Computed values

With HLE17, we obtain for BiSBr (P63mc) a calculated band gap of 2.24 eV. Measurements on BiSBr (SbSI type, Pnma) find a band gap of 1.88 eV. Calculations on Cr3N (P-6m2) with WC yield a calculated band gap of 0.00 eV. With r2SCANh, we obtain for Ba₂SnO₄ (Fddd, #70) a calculated band gap of 4.08 eV. Calculations on MgZnO2 (R3m) with ωB97X yield a calculated band gap of 8.37 eV. As measured, Mg0.5Zn0.5O (alloy) has a band gap of 4.5 eV (film, metastable solid solution). Calculations on MgZr₂Si (P4/mmm, #123) with hybrid DFT (HSE06) yield a calculated band gap of 0.00 eV. Calculations on Y2O3 (P63/mmc) with r2SCAN+D3(BJ) yield a calculated band gap of 3.95 eV. Experiment gives Y2O3 (Ia-3) a band gap of 5.5 eV. With MS1, we obtain for RbKLi₂Se₂ (P4mm, #99) (biaxially strained by -1.5% in the (110) plane) a calculated band gap of 3.26 eV. With DFT (LDA), we obtain for Mg₃Ca (Pm-3m, #221) (lattice parameters set to Mg₃Y values) a calculated band gap of 0.00 eV. Calculations on Ca2SnO4 (Pbam) (+3% biaxial strain in the (001) plane, other dimensions held) with hybrid DFT (HSE06) yield a calculated band gap of 4.31 eV. As measured, unstrained Ca2SnO4 (Pbam) has a band gap of 5.05 eV. With hybrid DFT (HSE06), we obtain for MgZnSeS (I4₁md, #109) a calculated band gap of 1.52 eV. Calculations on Ti₃Ru (Immm, #71) (biaxially strained by -1% in the (001) plane) with DFT (PBEsol) yield a calculated band gap of 0.00 eV. Calculations on Cu₂ZnSiO₄ (I-4, #82) with hybrid DFT (HSE06) (remark: doubtful) yield a calculated band gap of 1.24 eV. Calculations on KRbCdZn₂Se₄ (Cm, #8) (lattice parameters set to KRbMgZn₂Se₄ values) with hybrid DFT (HSE06) yield a calculated band gap of 2.34 eV. With hybrid DFT (HSE06), we obtain for MgAg2SnS4 (P-42m) a calculated band gap of 1.63 eV. Calculations on YHOSe (P2₁/m, #11) (biaxially strained by -3% in the (001) plane) with hybrid DFT (HSE06) yield a calculated band gap of 2.85 eV. With hybrid DFT (HSE06), we obtain for ordered Ga₀.₅In₀.₅S (R3m, #160) a calculated band gap of 0.18 eV. With r2SCAN+D3(BJ), we obtain for ordered AuBr₀.₅I₀.₅ (P-42₁m, #113) (under uniaxial strain of -0.5% in the [110] direction) a calculated band gap of 1.83 eV. Calculations on Cs2Na2Mg4SbAs3 (I4mm) (-3.6% biaxial strain in the (001) plane) with B1WC yield a calculated band gap of 1.52 eV. With QSGW, we obtain for InAlAsSb (Pmm2, #25) (biaxially strained by -3.6% in the (100) plane) (remark: doubtful: the k-mesh, or the interpolation on it, may be too coarse) a calculated band gap of 1.12 eV. With DFT (PBEsol), we obtain for ordered Cd₀.₂Zn₀.₈Te (R3m, #160) a calculated band gap of 0.91 eV. With B3LYP, we obtain for chalcopyrite CuInS₂ (biaxially strained by -3% in the (100) plane) a calculated band gap of 1.45 eV. In experiments on unstrained CuInS2 (I-42d), the band gap is 1.5 eV (optical absorption and thermoreflectance). With HSE12+SOC, we obtain for TaTiN₂ (Pmma, #51) a calculated band gap of 0.00 eV. Calculations on Y₂Ni₂Ga (Immm, #71) (biaxially strained by +0.75% in the (001) plane) with hybrid DFT (HSE06) yield a calculated band gap of 0.00 eV. Calculations on AgIn₃Sb₂Te₂ (P-4m2, #115) ((001) plane strained biaxially by +3%, remaining dimensions unchanged) with hybrid DFT (HSE06) yield a calculated band gap of 0.20 eV.